DFT results

Q: What does PET-OMat-S (machine-learned potential) give for Sn2BiGaSe2S3 (Cm) (remark: without LO-TO splitting)?
A: The highest phonon wavenumber at q = 0 (without LO–TO splitting) is 333 cm⁻¹.

Task: estimate the PBEsol result for In5Te6 (C2/m) (remark: without LO-TO splitting).
Answer: highest phonon wavenumber at q = 0 (without LO–TO splitting) 139 cm⁻¹

Task: estimate the PBEsol result for TaGe (P63/mmc) (remark: without LO-TO splitting).
Answer: highest phonon wavenumber at q = 0 (without LO–TO splitting) 303 cm⁻¹

Task: estimate the PET-MAD-S 1.6 (machine-learned potential) result for CuAgCdSnSe2Te2 (P1) (remark: without LO-TO splitting).
Answer: highest phonon wavenumber at q = 0 (without LO–TO splitting) 207 cm⁻¹

Q: What does PET-OMat-S (machine-learned potential) give for Ru12Al2In (I4/m) (remark: without LO-TO splitting)?
A: The highest phonon wavenumber at q = 0 (without LO–TO splitting) is 294 cm⁻¹.

Task: estimate the PBEsol result for LiAgSr2Te2F2 (P-4m2) (remark: without LO-TO splitting).
Answer: highest phonon wavenumber at q = 0 (without LO–TO splitting) 326 cm⁻¹

Task: estimate the SevenNet-0 (machine-learned potential) result for scandium tantalate (Cmmm) (remark: without LO-TO splitting).
Answer: highest phonon wavenumber at q = 0 (without LO–TO splitting) 764 cm⁻¹

Task: estimate the MEAM (force field) result for MnNi2 (Cmcm) (remark: not the ground state; without LO-TO splitting).
Answer: highest phonon wavenumber at q = 0 (without LO–TO splitting) 277 cm⁻¹

Task: estimate the rVV10 result for C6H10N2O4 (Ibam) (external pressure of 1.5 GPa) (remark: without LO-TO splitting).
Answer: highest phonon wavenumber at q = 0 (without LO–TO splitting) 3130 cm⁻¹

Task: estimate the SevenNet-l3i5+D3(BJ) (machine-learned potential) result for CsScSe2 (C2/c) (remark: without LO-TO splitting).
Answer: highest phonon wavenumber at q = 0 (without LO–TO splitting) 335 cm⁻¹

Task: estimate the PBEsol result for W5VN6 (P3m1) (remark: without LO-TO splitting).
Answer: highest phonon wavenumber at q = 0 (without LO–TO splitting) 747 cm⁻¹

Q: What does PBEsol give for AuGeSb (F-43m) (remark: without LO-TO splitting)?
A: The highest phonon wavenumber at q = 0 (without LO–TO splitting) is 120 cm⁻¹.

Q: What does MACE-MPA-0 (machine-learned potential) give for Zr3Si5C8 (P3m1) (remark: without LO-TO splitting)?
A: The highest phonon wavenumber at q = 0 (without LO–TO splitting) is 732 cm⁻¹.

Q: What does SevenNet-l3i5 (machine-learned potential) give for Sn3SbO4F3 (R3) (remark: without LO-TO splitting)?
A: The highest phonon wavenumber at q = 0 (without LO–TO splitting) is 677 cm⁻¹.

Task: estimate the EAM (force field) result for Pt5Ag3 (R-3m) (remark: without LO-TO splitting).
Answer: highest phonon wavenumber at q = 0 (without LO–TO splitting) 229 cm⁻¹

Q: What does PET-OMAD-S (machine-learned potential) give for ordered Mg0.25Hg0.75S (R3m) (remark: without LO-TO splitting)?
A: The highest phonon wavenumber at q = 0 (without LO–TO splitting) is 347 cm⁻¹.

Q: What does PET-OMAD-S (machine-learned potential) give for ordered PbSnAs0.5Sb1.5 (C2/m) (remark: without LO-TO splitting)?
A: The highest phonon wavenumber at q = 0 (without LO–TO splitting) is 129 cm⁻¹.

Experiment gives AgInSe2 (I-42d) a highest zone-centre phonon of 219 cm⁻¹ (single crystal, polarised far-infrared reflectivity at room temperature).
Task: estimate the SevenNet-0 (machine-learned potential) result for silver indium selenide (P42/m) (remark: without LO-TO splitting).
Answer: highest phonon wavenumber at q = 0 (without LO–TO splitting) 230 cm⁻¹

Q: What does HSE06 give for CoCuAl2 (Cmme) (remark: without LO-TO splitting)?
A: The highest phonon wavenumber at q = 0 (without LO–TO splitting) is 527 cm⁻¹.

Task: estimate the rigid-ion Morse (force field) result for Ba3Ni2O5 (Cmmm) (remark: doubtful: it relaxed to a cell whose proportions differ from the given one's by over 8%; without LO-TO splitting).
Answer: highest phonon wavenumber at q = 0 (without LO–TO splitting) 536 cm⁻¹

Q: What does MACE-MPA-0 (machine-learned potential) give for Ti3GaN2 (P63/mmc) (remark: without LO-TO splitting)?
A: The highest phonon wavenumber at q = 0 (without LO–TO splitting) is 543 cm⁻¹.

Task: estimate the HSE06 result for UAu2 (P6/mmm) (remark: not the ground state; doubtful: it relaxed to a cell whose proportions differ from the given one's by over 8%; without LO-TO splitting).
Answer: highest phonon wavenumber at q = 0 (without LO–TO splitting) 148 cm⁻¹

Task: estimate the rVV10 result for C4H5BrN2O (P-1) (at 2 GPa) (remark: without LO-TO splitting).
Answer: highest phonon wavenumber at q = 0 (without LO–TO splitting) 3499 cm⁻¹

Task: estimate the r²SCAN result for ordered Cs0.5Na2.5As (Immm) (remark: without LO-TO splitting).
Answer: highest phonon wavenumber at q = 0 (without LO–TO splitting) 239 cm⁻¹

Q: What does PBEsol give for Ag3BiSe4 (P-43m) (remark: without LO-TO splitting)?
A: The highest phonon wavenumber at q = 0 (without LO–TO splitting) is 174 cm⁻¹.

Task: estimate the PET-OMat-S (machine-learned potential) result for Ti3Nb3C4 (P3m1) (remark: without LO-TO splitting).
Answer: highest phonon wavenumber at q = 0 (without LO–TO splitting) 639 cm⁻¹

Q: What does LDA give for NaNCO (R3m) (remark: without LO-TO splitting)?
A: The highest phonon wavenumber at q = 0 (without LO–TO splitting) is 2283 cm⁻¹.

Q: What does PBEsol give for CsNbO3 (R3m) (remark: without LO-TO splitting)?
A: The highest phonon wavenumber at q = 0 (without LO–TO splitting) is 634 cm⁻¹.

Q: What does PBEsol give for Sr2SbTaO6 (R-3) (external pressure of 6 GPa) (remark: without LO-TO splitting)?
A: The highest phonon wavenumber at q = 0 (without LO–TO splitting) is 771 cm⁻¹.

Task: estimate the r²SCAN+D3(BJ) result for xenon tetrafluoride (I4/m) (external pressure of 2 GPa) (remark: without LO-TO splitting).
Answer: highest phonon wavenumber at q = 0 (without LO–TO splitting) 538 cm⁻¹

Q: What does r²SCAN+D3(BJ) give for C10H2Cl2O2S2 (P21/c) (external pressure of 6 GPa) (remark: without LO-TO splitting)?
A: The highest phonon wavenumber at q = 0 (without LO–TO splitting) is 3305 cm⁻¹.

Q: What does PET-OMAD-S (machine-learned potential) give for ordered Zn0.5Cd0.25Hg0.25Se (I-42m) (remark: without LO-TO splitting)?
A: The highest phonon wavenumber at q = 0 (without LO–TO splitting) is 206 cm⁻¹.